{"compound": "Sc3AlO", "space_group": "Pm-3m", "method": "LDA", "Poisson's ratio (Hill)": 0.228, "longitudinal wave velocity of the polycrystalline aggregate [km s⁻¹]": 7.690, "polycrystalline transverse sound velocity [km s⁻¹]": 4.565, "Debye temperature from elastic constants [K]": 598.8}
{"compound": "Ti3ZrO", "space_group": "Pm-3m", "method": "r2SCAN", "Poisson's ratio (Hill)": 0.286, "longitudinal wave velocity of the polycrystalline aggregate [km s⁻¹]": 6.661, "polycrystalline transverse sound velocity [km s⁻¹]": 3.645, "Debye temperature from elastic constants [K]": 487.5}
{"compound": "AgIr7", "space_group": "No. 225", "method": "HSE06", "Poisson's ratio (Hill)": 0.285, "longitudinal wave velocity of the polycrystalline aggregate [km s⁻¹]": 5.209, "polycrystalline transverse sound velocity [km s⁻¹]": 2.855, "Debye temperature from elastic constants [K]": 390.4}
{"compound": "Al2Y6O", "space_group": "No. 225", "method": "r2SCAN", "Poisson's ratio (Hill)": 0.247, "longitudinal wave velocity of the polycrystalline aggregate [km s⁻¹]": 5.092, "polycrystalline transverse sound velocity [km s⁻¹]": 2.952, "Debye temperature from elastic constants [K]": 336.7}
{"compound": "LiZrRhPb", "space_group": "F-43m", "method": "r2SCAN", "Poisson's ratio (Hill)": 0.301, "longitudinal wave velocity of the polycrystalline aggregate [km s⁻¹]": 4.531, "polycrystalline transverse sound velocity [km s⁻¹]": 2.418, "Debye temperature from elastic constants [K]": 310.6}
{"compound": "zinc-blende SrO", "space_group": "F-43m", "method": "N12", "remark": "doubtful", "Poisson's ratio (Hill)": 0.387, "longitudinal wave velocity of the polycrystalline aggregate [km s⁻¹]": 4.654, "experimental value": "SrO (cubic, Fm-3m): Poisson's ratio 0.21 (polycrystal, 293 K); SrO (phase not stated): longitudinal speed of sound 5.846 km/s (160 K, Hill average of single-crystal elastic constants)"}
{"compound": "CsCl-type LaAg", "method": "PBEsol", "Poisson's ratio (Hill)": 0.403, "longitudinal wave velocity of the polycrystalline aggregate [km s⁻¹]": 3.073, "polycrystalline transverse sound velocity [km s⁻¹]": 1.239, "Debye temperature from elastic constants [K]": 140.3, "experimental value": "Debye temperature 125 K (cubic, calorimetric)"}
{"compound": "MoHgBa2O6", "space_group": "No. 225", "method": "vdW-DF3-opt1", "Poisson's ratio (Hill)": 0.376, "longitudinal wave velocity of the polycrystalline aggregate [km s⁻¹]": 4.843, "polycrystalline transverse sound velocity [km s⁻¹]": 2.158, "Debye temperature from elastic constants [K]": 294.0}
{"compound": "GaP", "space_group": "No. 205", "method": "r2SCAN", "Poisson's ratio (Hill)": 0.188, "empirically predicted hardness HV [GPa]": 9.776, "longitudinal wave velocity of the polycrystalline aggregate [km s⁻¹]": 6.133, "polycrystalline transverse sound velocity [km s⁻¹]": 3.803, "Debye temperature from elastic constants [K]": 470.5, "experimental value": "GaP (F-43m): Poisson's ratio 0.31 (single crystal), longitudinal speed of sound 6.32 km/s (298 K), transverse speed of sound 3.75 km/s; GaP (zincblende, F-43m): Knoop hardness 9.45 GPa, Debye temperature 445 K"}
{"compound": "GaYCl6", "space_group": "No. 225", "method": "r2SCAN", "Poisson's ratio (Hill)": 0.296, "longitudinal wave velocity of the polycrystalline aggregate [km s⁻¹]": 5.452, "polycrystalline transverse sound velocity [km s⁻¹]": 2.937, "Debye temperature from elastic constants [K]": 310.8}
{"compound": "Ga4V", "space_group": "No. 229", "method": "MACE-MPA-0 (machine-learned potential)", "Poisson's ratio (Hill)": 0.250, "longitudinal wave velocity of the polycrystalline aggregate [km s⁻¹]": 4.751, "polycrystalline transverse sound velocity [km s⁻¹]": 2.743, "Debye temperature from elastic constants [K]": 339.3}
{"compound": "2H-VS2", "space_group": "No. 194", "method": "rev-vdW-DF2", "Poisson's ratio (Hill)": 0.259}
{"compound": "RhRb3H6", "space_group": "No. 225", "method": "PBEsol", "Poisson's ratio (Hill)": 0.249, "longitudinal wave velocity of the polycrystalline aggregate [km s⁻¹]": 3.452, "polycrystalline transverse sound velocity [km s⁻¹]": 1.996, "Debye temperature from elastic constants [K]": 261.7}
{"compound": "RuScSrBaO6", "space_group": "No. 216", "method": "HSE06", "remark": "not the ground state", "Poisson's ratio (Hill)": 0.252, "longitudinal wave velocity of the polycrystalline aggregate [km s⁻¹]": 7.077, "polycrystalline transverse sound velocity [km s⁻¹]": 4.076, "Debye temperature from elastic constants [K]": 573.2}
{"compound": "MoTa4Ti", "space_group": "No. 216", "method": "r2SCAN", "Poisson's ratio (Hill)": 0.374, "longitudinal wave velocity of the polycrystalline aggregate [km s⁻¹]": 4.370, "polycrystalline transverse sound velocity [km s⁻¹]": 1.959, "Debye temperature from elastic constants [K]": 249.8}
{"compound": "In2ZnGeAs4", "space_group": "No. 121", "method": "r2SCAN", "Poisson's ratio (Hill)": 0.269, "longitudinal wave velocity of the polycrystalline aggregate [km s⁻¹]": 4.485, "polycrystalline transverse sound velocity [km s⁻¹]": 2.522, "Debye temperature from elastic constants [K]": 284.4}
{"compound": "LiSbF6", "space_group": "No. 225", "method": "PBEsol", "Poisson's ratio (Hill)": 0.284, "longitudinal wave velocity of the polycrystalline aggregate [km s⁻¹]": 4.037, "polycrystalline transverse sound velocity [km s⁻¹]": 2.218, "Debye temperature from elastic constants [K]": 297.7}
{"compound": "Li2CdSn", "space_group": "F-43m", "method": "r2SCAN", "Poisson's ratio (Hill)": 0.246}
{"compound": "Pd5Sr", "space_group": "No. 216", "method": "PBEsol", "Poisson's ratio (Hill)": 0.354, "longitudinal wave velocity of the polycrystalline aggregate [km s⁻¹]": 4.330, "polycrystalline transverse sound velocity [km s⁻¹]": 2.060, "Debye temperature from elastic constants [K]": 265.9}
{"compound": "Zn3PdBa", "space_group": "No. 221", "method": "SG4", "Poisson's ratio (Hill)": 0.326, "longitudinal wave velocity of the polycrystalline aggregate [km s⁻¹]": 3.838, "polycrystalline transverse sound velocity [km s⁻¹]": 1.949, "Debye temperature from elastic constants [K]": 229.1}
{"compound": "PbCd3Te4", "space_group": "No. 221", "method": "PBEsol", "Poisson's ratio (Hill)": 0.301, "longitudinal wave velocity of the polycrystalline aggregate [km s⁻¹]": 3.327, "polycrystalline transverse sound velocity [km s⁻¹]": 1.774, "Debye temperature from elastic constants [K]": 193.6}
{"compound": "TiRhCoTl", "space_group": "I-4m2", "system": "on the lattice of TiRhCoCd", "method": "r2SCAN", "Poisson's ratio (Hill)": 0.364, "longitudinal wave velocity of the polycrystalline aggregate [km s⁻¹]": 5.107, "polycrystalline transverse sound velocity [km s⁻¹]": 2.360, "Debye temperature from elastic constants [K]": 325.3}
{"compound": "TiZnCl6", "space_group": "No. 225", "method": "PBEsol", "Poisson's ratio (Hill)": 0.318, "longitudinal wave velocity of the polycrystalline aggregate [km s⁻¹]": 5.378, "polycrystalline transverse sound velocity [km s⁻¹]": 2.778, "Debye temperature from elastic constants [K]": 309.6}
{"compound": "Rb2MnI4", "space_group": "I4/mmm", "method": "PBEsol", "remark": "not the ground state", "Poisson's ratio (Hill)": 0.338, "longitudinal wave velocity of the polycrystalline aggregate [km s⁻¹]": 2.301, "polycrystalline transverse sound velocity [km s⁻¹]": 1.139, "Debye temperature from elastic constants [K]": 110.0}
{"compound": "AlRh4Nb", "space_group": "No. 216", "method": "PBEsol", "Poisson's ratio (Hill)": 0.349, "longitudinal wave velocity of the polycrystalline aggregate [km s⁻¹]": 5.898, "polycrystalline transverse sound velocity [km s⁻¹]": 2.839, "Debye temperature from elastic constants [K]": 385.2}
{"compound": "MnBa2TeO6", "space_group": "No. 225", "method": "r2SCAN", "Poisson's ratio (Hill)": 0.275, "longitudinal wave velocity of the polycrystalline aggregate [km s⁻¹]": 5.807, "polycrystalline transverse sound velocity [km s⁻¹]": 3.234, "Debye temperature from elastic constants [K]": 446.1}
{"compound": "B1 LiH", "method": "PBEsol", "Poisson's ratio (Hill)": 0.068, "longitudinal wave velocity of the polycrystalline aggregate [km s⁻¹]": 10.82, "polycrystalline transverse sound velocity [km s⁻¹]": 7.365, "Debye temperature from elastic constants [K]": 1203, "experimental value": "Poisson's ratio 0.089 (powder, ultrasonic pulse-echo), longitudinal speed of sound 10.15 km/s (polycrystal, 298 K, 7Li isotope, Voigt average of single-crystal constants, ultrasound), transverse speed of sound 7.18 km/s (polycrystal, 298 K, 6Li isotope, ultrasound), Debye temperature 953 K (0 to 300 K, calorimetric, 7LiH, average over temperature range)"}
{"compound": "Pt7Co", "space_group": "No. 225", "method": "HSE06", "remark": "doubtful", "Poisson's ratio (Hill)": 0.327, "longitudinal wave velocity of the polycrystalline aggregate [km s⁻¹]": 4.430, "polycrystalline transverse sound velocity [km s⁻¹]": 2.248, "Debye temperature from elastic constants [K]": 304.6}
{"compound": "Zr4N", "space_group": "No. 221", "method": "r2SCAN", "Poisson's ratio (Hill)": 0.274, "longitudinal wave velocity of the polycrystalline aggregate [km s⁻¹]": 5.950, "polycrystalline transverse sound velocity [km s⁻¹]": 3.320, "Debye temperature from elastic constants [K]": 412.4}
{"compound": "TaRb2Br6", "space_group": "No. 225", "method": "r2SCAN", "Poisson's ratio (Hill)": 0.276, "longitudinal wave velocity of the polycrystalline aggregate [km s⁻¹]": 2.263, "polycrystalline transverse sound velocity [km s⁻¹]": 1.258, "Debye temperature from elastic constants [K]": 129.8}
{"compound": "Rh7Zn", "space_group": "Fm-3m", "method": "HSE12s", "Poisson's ratio (Hill)": 0.277, "longitudinal wave velocity of the polycrystalline aggregate [km s⁻¹]": 6.121, "polycrystalline transverse sound velocity [km s⁻¹]": 3.398, "Debye temperature from elastic constants [K]": 474.7}
{"compound": "Nb4Mn4Ni4Zn3Ga", "space_group": "P-43m", "method": "PBEsol", "Poisson's ratio (Hill)": 0.373, "longitudinal wave velocity of the polycrystalline aggregate [km s⁻¹]": 5.652, "polycrystalline transverse sound velocity [km s⁻¹]": 2.541, "Debye temperature from elastic constants [K]": 364.6}